Experiment gives TlInS2 (layered, C2/c) a smallest direct gap of 2.58 eV (10 K, absorption and reflection spectroscopy). DFT-HSE06 gives TlInS₂ (thallium indium sulfide) (space group R-3m) a calculated minimum direct band gap of 1.86 eV. r2SCAN+rVV10 gives Li₃LaAs₂ (lithium lanthanum arsenide) (space group P-3m1) a magnetic moment per atom of 0.00 μB per atom. PBEsol, for the best-conducting or the mean polarisation gives intermetallic Mg₂AuSn₂ (space group P-4m2) (wavelength: 633, thickness: 10) an Epl of the lowest plasmon mode (best-conducting or average polarization) of 12.01 eV. r2SCAN+D4 predicts that Hg₂MoO₄ (mercury molybdenum oxide) (space group P2/c) has a magnetic moment per atom of 0.00 μB per atom. r2SCAN with independent particles and HSE06's gap, where absorption reaches 1 per μm predicts that B2S3 (space group P63/mcm) (gap: HSE06, wavelength: 589, thickness: 500) (remark: by direct transitions alone, 0.33 eV above the indirect gap) has a threshold energy hν for an absorption coefficient of 1 per micron of 2.27 eV. DFT-HSE06 predicts that Ba₂PdTe (barium palladium telluride) (space group R-3m) has a magnetic moment per atom of 0.00 μB per atom. DFT-HSE06 gives Cs3CoCl6 (space group Fm-3m) a calculated minimum direct band gap of 3.71 eV. BEEF-vdW predicts that B₂Na₂O₆RbSc (space group P-3m1) has a calculated minimum direct band gap of 1.76 eV. DFT-PBEsol gives Nb₃Te₄ (niobium telluride) (space group Pm-3m) (wavelength: 633, thickness: 10) a CIELAB chroma of 12, an integrated solar absorptance A_sol of an optically flat surface of 33 %, a luminous transmittance in daylight (10 nm film) of 37 %, a spectral width of the hyperbolic region of 0.00 eV, a 633 nm reflectivity contrast between light polarizations of 0 points and an a* minus b* in the CIE L*a*b* colour space of -14. r2SCAN+rVV10 predicts that Ba₂Cd₂As₃ (barium cadmium arsenide) (space group C2/m) has a hole effective mass in the heaviest direction of 6.42 m_0, an energy separation to the next band at the valence band maximum of 0.58 eV, a minimum energy separation to the next conduction band for states near the CBM of 0.42 eV, a smallest energy separation to the next band among states near the valence band maximum of 0.39 eV, an average effective mass of the heavier carrier of 0.42 m_0 and a contrast in directionality between electrons and holes of 4.2. PBEsol, for the best-conducting or the mean polarisation gives Mg₄Pt₅ZnGe₅ (magnesium platinum zinc germanide) (space group I-4) (wavelength: 633, thickness: 10) (remark: above a zero of ε1 at 2.66 eV that is too damped to count) an Epl of the lowest plasmon mode (best-conducting or average polarization) of 16.50 eV. DFT-r2SCAN predicts that AsBiCa₆N₂ (space group Fm-3m) has a crystallographic density Dx of 4.11 g/cm³, an E_hull (compound itself excluded from the hull) of 12 meV/atom and a cohesive energy (E_coh) of 3.97 eV atom⁻¹. r2SCAN+rVV10 gives Li₂O₁₃Si₆ (space group Cc) a crystallographic density Dx of 2.29 g/cm³ and a cohesive energy (E_coh) of 6.24 eV atom⁻¹. DFT-r2SCAN predicts that Na₃BiS₄ (sodium bismuth sulfide) (space group I-43m) has a formation energy per atom of -0.79 eV atom⁻¹. DFT-r2SCAN gives CsHg(CO3)F (space group P-6) a calculated minimum direct band gap of 3.44 eV. r2SCAN+rVV10 gives NbOSBr (space group C2/m) a magnetic moment per atom of 0.00 μB per atom. DFT-r2SCAN predicts that Na₃Tl₅Sb (sodium thallium antimonide) (space group P6₃/mcm) has a magnetic moment per atom of 0.00 μB per atom. r2SCAN, from the Fermi surface predicts that AgO (silver oxide) (space group P4₂/mmc) has an average plasma frequency of 3.32 eV. DFT-r2SCAN predicts that HT-GePtTi has a crystallographic density Dx of 11.22 g/cm³, an E_hull (compound itself excluded from the hull) of 131 meV/atom, a cohesive energy (E_coh) of 5.59 eV atom⁻¹ and a total DOS at the Fermi energy of 0.12 per eV per atom. In experiments on CdS (F-43m), the volume is 24.81 Å³/atom (diffraction). DFT-HSE06 predicts that rock salt CdS has a volume of 20.3 A^3/atom. DFT-r2SCAN gives tetragonal AgCl₂Cs a crystallographic density Dx of 4.09 g/cm³, an E_hull (compound itself excluded from the hull) of -7 meV/atom and a cohesive energy (E_coh) of 3.01 eV atom⁻¹. DFT-r2SCAN predicts that CsCl-type RuSi has a magnetic moment per atom of 0.00 μB per atom. DFT-r2SCAN predicts that AuAlSe₂ (gold aluminum selenide) (space group I-42d) has a crystallographic density Dx of 6.55 g/cm³, an E_hull (compound itself excluded from the hull) of 119 meV/atom and a cohesive energy (E_coh) of 3.58 eV atom⁻¹. r2SCAN+rVV10 predicts that O₇Se₂Ti (space group P3) has a calculated minimum direct band gap of 3.23 eV.